At the r2SCAN meta-GGA level, Ni$_6$Ge$_2$B (P$\bar{6}$2m, #189) shows a compression modulus of 209 GPa.
According to r2SCAN meta-GGA, florenskyite (TiFeP) has a compression modulus of 168 GPa.
At the r2SCAN meta-GGA level, Ba$_2$NbO$_4$ (I4/mmm, #139) shows a compression modulus of 122 GPa.
At the r2SCAN meta-GGA level, Zr$_4$BN$_3$ (Pm$\bar{3}$m, #221) shows a compression modulus of 234 GPa.
At the r2SCAN meta-GGA level, Al$_2$Ti$_7$O$_{15}$ (C2/m, #12) shows a compression modulus of 215 GPa.
According to r2SCAN+U+rVV10, alpha-Cu3V2O8 (P-1) has a compression modulus of 89 GPa. Experimentally, it has a bulk modulus of 52 GPa (high-pressure synchrotron X-ray diffraction).
According to r2SCAN meta-GGA, Gd$_2$Mo$_2$O$_7$ (Fd$\bar{3}$m, #227) has a compression modulus of 199 GPa. Experiment gives it a bulk modulus of 151.8 GPa (powder, 295 K, synchrotron XRD in a diamond anvil cell).
At the r2SCAN meta-GGA level, AgZn$_3$ (P$\bar{6}$m2, #187) shows a compression modulus of 98 GPa.
According to r2SCAN meta-GGA, LaMg$_2$Ni (Cmcm, #63) has a compression modulus of 53 GPa.
According to r2SCAN meta-GGA, ZnHfO$_3$ (R$\bar{3}$c, #167) has a compression modulus of 204 GPa.
According to r2SCAN meta-GGA, palmierite-type Ba$_3$V$_2$O$_8$ has a compression modulus of 79 GPa.
According to r2SCAN meta-GGA, TbMn$_2$Ge$_2$ (I4/mmm, #139) has a compression modulus of 86 GPa.
According to r2SCAN meta-GGA, Al$_{17}$O$_{21}$N$_3$ (P1, #1) has a compression modulus of 223 GPa.
At the r2SCAN+rVV10 level, Ca$_2$Al$_2$Sn$_2$O$_9$ (Pbcn, #60) shows a compression modulus of 136 GPa.
According to r2SCAN meta-GGA, Mn$_6$Fe$_7$ (I4/mmm, #139) has a compression modulus of 111 GPa.
According to r2SCAN meta-GGA, Ca$_2$TiO$_4$ (I4/mmm, #139) has a compression modulus of 155 GPa.